Computed values

Task: estimate the r2SCAN meta-GGA result for the neutral V_Ge defect (site 1 of 5) in ordered Si0.5Ge2.5N4 (space group Pm, #6) (28-atom cell).
Answer: total spin moment per cell 4 Bohr magnetons

Task: estimate the DFT-LDA result for TiSnSe4 (space group P2/m, #10).
Answer: N(E) within ~0.4 eV of EF 0.357 states/eV per atom

Task: estimate the DFT (PBEsol) result for the (10-10) surface plane of ordered Ta0.5Nb0.5C (space group R-3m, #166) (5.4 Å film).
Answer: nearest-neighbor distance averaged over all atoms 2.042 Å, slab thickness between the outermost nuclei 4.296 Å and smallest interatomic separation 2.006 Å

Q: What does r²SCAN+rVV10 give for Ti2NbVO8 (space group C222, #21)?
A: The N(E) within ~0.4 eV of EF is 0.312 states/eV per atom, the degree of spin polarisation around EF is 86.94 % and the largest single-site spin moment (m_max) is 1.666 Bohr magnetons.

Q: What does RPBE give for Cu3Au-type Cu3Pt (remark: doubtful)?
A: The average Fermi velocity is 6.026 10⁵ m/s.

Q: What does DFT (PBE) give for the neutral V_B defect in wurtzite BN (48-atom cell)?
A: The mean outward displacement of first-shell atoms from the defect site is 0.144 Å and the maximum host-atom displacement is 0.147 Å.

Task: estimate the rVV10 result for H2CoO2 (space group C2/m, #12).
Answer: largest single-site spin moment (m_max) 2.588 Bohr magnetons

Q: What does rigid-ion Morse (force field) give for ordered Mg0.2Zn0.8O (space group I-4, #82)?
A: The elastic modulus C44 is 66.46 GPa.

Task: estimate the DFT (PBEsol) result for Ag substituting for Zn (site 1 of 2) in MgZnTe2 (space group R3m) (1 in 8) (remark: doubtful).
Answer: total spin moment per cell 0.478 Bohr magnetons and largest single-site spin moment (m_max) 0.047 Bohr magnetons

Q: What does BLYP give for Ag8OF3 (space group P-3m1)?
A: The ΔHf is -0.72 eV atom⁻¹.

Task: estimate the r2SCAN meta-GGA result for the neutral V_Si defect (site 3 of 5) in PbGeSi14 (space group P-42m, #111) (32-atom cell, from the pure elements) (remark: doubtful: it includes the strain energy of another functional's geometry).
Answer: defect formation energy 3.12 eV

Task: estimate the DFT (PBE) result for CrSiTe3 (space group R-3).
Answer: magnetic moment per atom 0.60 μ_B/atom
Experiment gives CrSiTe3 (R-3) a saturation moment per atom of 0.56 μB (single crystal, 2 K, vibrating sample magnetometry).

Q: What does DFT-LDA give for CoCu2 (space group I4/mmm, #139) (remark: doubtful: it includes the strain energy of another functional's geometry)?
A: The ΔHf is 0.14 eV atom⁻¹.

Task: estimate the HSE06 hybrid DFT result for the (11-20) surface plane of CuPt-ordered In0.5Ga0.5Sb (8.9 Å film).
Answer: ionization potential (IP) 4.92 eV

Q: What does PW91 give for the Zr_Hf defect in HfNbC2 (space group P4/mmm, #123) (1 in 8) (remark: doubtful: it includes the strain energy of another functional's geometry)?
A: The ΔE_sub is 0.08 eV.

Q: What does DFT (PBE) give for CdCO3 (space group Pnma, #62)?
A: The electron effective mass m* is 0.59 m_e.